Simulation summary

Compound  Space group  System  measured  Functional  Calculated energy band gap [eV]
CoPd3  P4/mmm  -  -  hybrid DFT (HSE06)  0.00
Ag3In2GaS6  C2/m  -  -  PBE0  2.59
chalcopyrite AgGaS2  I-42d  -4.5% biaxial strain in the (001) plane, other dimensions held  unstrained AgGaS2 (chalcopyrite, I-42d): band gap = 2.75 eV  hybrid DFT (HSE06)  2.52
Li4AgCl5  R3m  +1% uniaxial strain along [1-100]  -  DFT-LDA  2.51
cubic BH4K  F-43m  -  -  hybrid DFT (HSE06)  7.51
CaCl6CsSb  P312  -  -  DD-RSH-CAM  6.09
Ca2F6Hg  Immm  -  -  hybrid DFT (HSE06)  5.09
BNbO4  I-4  using the BVO4 cell parameters  -  hybrid DFT (HSE06)  6.02
ScPdAs  F-43m  -  -  r2SCAN0  1.44
Mg2Si  Fm-3m  +1% (111) biaxial strain  unstrained Mg2Si (Fm-3m): band gap = 0.77 eV (extrapolated to 0 K)  sX-LDA  0.22
MoN2Ta  Pmma  -  -  optB86b-vdW  0.00
Sr4MnPdO6  C2/m  -  -  optB86b-vdW  0.00
HSY  P-6m2  -  -  DD-r2SCANH  2.91
CV4  I4_1/amd  -  -  AM05  0.00
NiPt  R-3m  -  Pt0.5Ni0.5 (alloy, disordered fcc, Fm-3m): band gap = 0 eV (a metal, no gap)  HLE17  0.00
ordered Mg0.5Cd0.25Zn0.25Se  P-42m  -  -  DSH  3.29